Computed values

formula; space group; system; method; remark; calculated band gap [eV]; measured
BaSrHf2O6; I-42m; -; HSE06@PBE; -; 5.61; -
FeRu; Fd3̄m, No. 227; -; LDA; not the ground state; 0.00; -
ordered Mg₀.₂₅Zn₀.₇₅O; P3m1, No. 156; -2% biaxial strain parallel to (0001); r2SCAN; -; 1.66; Mg0.25Zn0.75O (alloy, P63mc): band gap = 3.83 eV (film, optical absorption)
tetragonal PbTiO₃; P4mm, No. 99; -; PBE; -; 1.64; -
TaTiC; P3̄m1, No. 164; -; r2SCAN; -; 0.00; -
K2O6BrCl; R3m; -; HSEsol; -; 5.83; -
TaNb₆P₇; P6̄m2, No. 187; -; RPBE; -; 0.00; -
V3Ga; Cmmm; -; revPBE; -; 0.00; V3Ga (phase not stated): band gap = 0 eV (a metal, no gap)
Y2Ru3Ni; R-3m; +2% biaxial strain in the (11-20) plane; PBEsol; -; 0.00; -
HgBiO₂; P4mm, No. 99; P = 8 GPa; rVV10; -; 0.00; -
YScSi₂O₇; C2, No. 5; (010) in-plane biaxial strain of +3%, no out-of-plane cell relaxation; GW (G0W0@PBEsol); -; 7.22; -
Fe4GeSi3; R3; -; PBEsol; doubtful: the gap is so narrow that the bands may be crossed or inverted; 0.10; -
ordered CdTe₀.₇₅Se₀.₂₅; P4̄3m, No. 215; -; r2SCAN; -; 1.01; -
HfPtS₂Te₂; -; atomically thin sheet, uniaxial ΔL/L0 = +3% along the in-plane direction orthogonal to a shortest lattice vector; optB86b-vdW; -; 0.00; -
ordered Hf₀.₅Zr₀.₅Se₂; -; atomically thin sheet, uniaxial ε = +1.5% along the shortest lattice translation; PBE; -; 0.44; -
Cu₂PdSn; P2₁/m, No. 11; -1% biaxial strain parallel to (001); PBEsol; -; 0.00; -